Computed values

| Formula | Symmetry | System | Functional | Remark | Result | experimental value |
|---|---|---|---|---|---|---|
| FeS6F2 | P-1 | spins alternating (100) planes | LDA | doubtful: it includes the strain energy of another functional's geometry | energy difference E − E(FM start) -30.97 meV per Fe atom | - |
| Nb₆AlAu intermetallic | Pm-3, No. 200 | - | PET-OMAD-S (machine-learned potential) | - | average volume per atom 17 Å3/atom | - |
| HfNbRuNi | P4mm | - | PBEsol | doubtful | DOS within ~0.2 eV of EF 0.970 states/eV per atom | - |
| D019 MoCo₃ | - | uniaxial [1-100] strain of -1% | SevenNet-0 (machine-learned potential) | - | ΔE vs. the undeformed cell 0.778 meV per atom; uniaxial tensile stress (negative in compression) -2.180 GPa | - |
| lanthanum zinc silicide (LaZnSi₂) | P2₁/m, No. 11 | - | SevenNet-0 (machine-learned potential) | - | heat of formation -0.5 eV per atom | - |
| Ga5Al3N5As3 | Pm | - | r2SCAN | - | mean distance d_avg of the 4 nearest atoms from the N site 1.930 Å | - |
| ordered MgS₀.₂₅Se₀.₅Te₀.₂₅ | C222, No. 21 | - | PBEsol | - | harmonic mean of the directional hole effective masses 1.292 m_e | - |
| RbLiCdSe2 | I-4m2 | - | r2SCAN | - | harmonic mean of the directional hole effective masses 0.636 m_e; G_Hill 13.25 GPa; E_Hill 33.70 GPa; C11 57.86 GPa; C12 8.68 GPa | - |
| Ga₂Ge₂Te₇ | C2/m, No. 12 | - | r2SCAN-L | - | calculated band gap Eg 0.0 eV | - |
| Cr7S8 | C2/m | on the lattice of Cr7Se8 | PBEsol | - | avg. NN distance rNN 2.472 Å; mean first-shell distance at the S site 2.531 Å | - |
| Hf4C2AsSe | P-6m2 | -1.5% biaxial strain in the (0001) plane | WC | - | DOS within ~0.2 eV of EF 0.299 states/eV per atom | - |
| Zn2V2Se3S3 | Pm | - | r2SCAN | - | mass density 4.561 g cm⁻³; avg. NN distance rNN 2.322 Å; unit-cell parameter a 6.596 Å; unit-cell parameter b 3.582 Å; unit-cell edge length c 8.747 Å; conventional-cell β 94.69 deg | - |
| niobium pentoxide | Pmma, No. 51 | ε_biax = +1% in the (001) plane | PBEsol | - | conduction-band effective mass 0.53 m_e | unstrained Nb2O5 (phase not stated): electron mass = 3 m_e (density-of-states) |
| Hf4CN | Cmmm | - | WC | - | calculated band gap Eg 0.0 eV | - |
| manganese ruthenium silicide (MnRuSi₄) | P4/mmm, No. 123 | - | PBEsol | - | mass density 5.532 g cm⁻³; avg. NN distance rNN 2.367 Å; unit-cell parameter a 2.795 Å; unit-cell edge length c 10.31 Å; mean distance d_avg of the 8 nearest atoms from the Ru site 2.479 Å | - |
| B2 CoGa | Pm-3m, No. 221 | ε_biax = +0.75% in the (111) plane | r2SCAN+rVV10 | - | average volume per atom 12 Å3/atom | unstrained CoGa (Pm-3m): volume = 11.92 Å³/atom (diffraction) |
| magnesium gallium selenide | P-42m, No. 111 | - | HSE06 | doubtful | harmonic mean of the directional hole effective masses 0.769 m_e | - |
| palladium silver selenide (Pd₅Ag₂Se) | I4mm, No. 107 | - | PET-OMat-S (machine-learned potential) | - | heat of formation -0.1 eV per atom | - |
| SnAs2O7 | P63/m | - | SevenNet-0+D3(BJ) (machine-learned potential) | - | lowest Γ-point phonon frequency excluding acoustic modes (imaginary reported as negative) -43.48 cm⁻¹ | - |
| VNbO5 | P4/nmm | - | HSE06+D3 | - | mass density 3.892 g cm⁻³; avg. NN distance rNN 1.762 Å; unit-cell parameter a 6.717 Å; unit-cell edge length c 4.234 Å; mean distance d_avg of the 4 nearest atoms from the Nb site 1.836 Å | - |
| ordered Sn₀.₁Ge₀.₃Si₀.₆ | I-4m2, No. 119 | - | GFN1-xTB (tight binding) | - | average volume per atom 24 Å3/atom | - |
| L12 PuPt₃ | - | - | r2SCAN-L | doubtful: the cell isn't fully relaxed | heat of formation -0.8 eV per atom | formation enthalpy = -219 kJ/mol (298 K, Knudsen effusion mass spectrometry) |
| manganese palladium arsenide (MnPd₅As) | P4/mmm, No. 123 | (001) biaxial strain, ε∥ = -3%, ε⊥ = 0 | PBEsol | not the ground state; doubtful | ΔE vs. the undeformed cell 36.94 meV per atom | - |
| V4Mo3Co | P4/mmm | - | r2SCAN | - | average volume per atom 14 Å3/atom | - |